Formula, Space group, System, Method, Remark, Result, measured
Ga3Pt, #223, -, DFT (LDA), -, volume 15.0 Å³/atom, -
F3Mg3N, #221, +1.2% isotropic strain within the (111) plane, GW (G0W0@PBE), -, theoretical smallest direct gap 6.197 eV, -
AlCuTi2, #139, -, DFT-PBEsol, -, formation energy -0.26 eV/atom, -
marcasite-type OsP2, Pnnm, -, DFT (LDA), -, bulk modulus 235 GPa, -
L10 AuPd, -, -, DFT-PBEsol, -, resistivity from phonons at 300 K (in the basal plane) 2.542 μΩ cm; resistivity from phonons at 300 K (along c) 2.877 μΩ cm; electron-phonon coupling constant λ 0.120; electrons' mean free path at 300 K 40.20 nm, "AuPd (alloy, Fm-3m): resistivity = 23.53 μΩ cm (293 K, recommended value from a critical evaluation of measurements)"
LiI, Fm-3m, -, LAK, -, theoretical smallest direct gap 5.239 eV, band gap = 6.0 eV
rock salt lanthanum monosulphide, #225, -1.6% isotropic strain within the (001) plane, PET-OMat-S (machine-learned potential), without LO-TO splitting, highest zone-center phonon frequency 273 cm-1, -
Al2AsP, #166, -, DFT-r2SCAN, -, "resistivity times mean free path, ρλ (mean over directions) 16.41 10⁻¹⁶ Ω m²; resistivity times mean free path, ρλ (in the basal plane) 15.19 10⁻¹⁶ Ω m²; resistivity times mean free path, ρλ (along c) 19.56 10⁻¹⁶ Ω m²; Poisson's ratio (Hill average) 0.262; longitudinal speed of sound in a polycrystal 6.703 km/s; transverse speed of sound in a polycrystal 3.807 km/s", -
CsSbF6 (caesium hexafluoroantimonate), #148, -, PBE0@PBE, -, theoretical band gap 8.44 eV, -
PdSb2 (palladium diantimonide), #205, -, DFT-PBE, -, density of states within about 0.4 eV of the Fermi level 0.372 states/eV per atom, -
B4PN3, Cm, -, PET-OMAD-S (machine-learned potential), -, bulk modulus 276 GPa, -
rock salt lithium fluoride, -, -, SCAN, -, theoretical band gap 10.09 eV, "band gap = 13.7 eV (single crystal, optical absorption)"
rock salt hafnium(III) nitride, #225, -, WC, -, density of states within about 0.2 eV of the Fermi level 0.295 states/eV per atom; mean Fermi velocity 11.23 10⁵ m/s, -
cubic perovskite barium lithium fluoride, -, under an applied pressure of 6 GPa, GW (G0W0@PBE), -, theoretical smallest direct gap 9.965 eV, "LiBaF3 (Pm-3m) at ambient pressure: optical gap = 10.08 eV (single crystal, VUV absorption edge)"
WTiN, Pmn21, -, DFT-PBEsol, -, longitudinal speed of sound in a polycrystal 6.556 km/s; transverse speed of sound in a polycrystal 3.666 km/s; elastic Debye temperature 533.4 K, -
Ga2AlP2As, I-4m2, -, DFT (LDA), -, formation energy -0.46 eV/atom, -